DFT results

Within DFT-LDA, Cs2TlNiF6 (space group Fm-3m, No. 225) (at a pressure of 5 GPa) is found to have a calculated E_g of 0.00 eV. Within DFT-LDA, BaFe2S4 (space group I4/m, No. 87) is found to have a calculated E_g of 0.00 eV. A two-dimensional crystal of nickel oxide (NiO) was studied in GGA-PBE, where its DOS within ~0.4 eV of E_F equals 0.837 states/eV per atom, its spin polarisation of the electronic states near the Fermi level equals -35.97 % and its largest local magnetic moment (spin contribution) equals 0.805 Bohr magnetons. Within GGA-PBEsol, In2PAs (space group P-4m2, No. 115) (+2.25% biaxial (001) strain at constant perpendicular cell length) is found to have a lowest q = 0 optical phonon frequency ν_opt (minus sign if imaginary) of 60.49 cm^-1. Within DFT-LDA, MnZnTe2 (space group Pnnm, No. 58) (remark: doubtful) is found to have a DOS within ~0.2 eV of E_F of 0.852 states/eV per atom. Within DFT-LDA, B1 yttrium nitride (-3% [110] uniaxial strain) is found to have a volume of 13.7 Å^3/atom. Experiment gives unstrained YN (Fm-3m) a volume of 14.65 Å³/atom (diffraction). Within GGA-PBE, GaAl6As6Sb (space group R3m) (-1.5% biaxial strain in the (0001) plane, other dimensions held) is found to have an average nearest-neighbor distance ⟨d_NN⟩ of 2.478 Å, a minimum first-shell distance around Al of 2.466 Å and a longest Al bond length in the first coordination shell of 2.574 Å. SnGe3HfSiN8 (space group Pm, No. 6) was studied in GGA-PBE (remark: doubtful), where its directional harmonic mean hole mass ⟨1/m_h*⟩⁻¹ equals 1.625 m_0.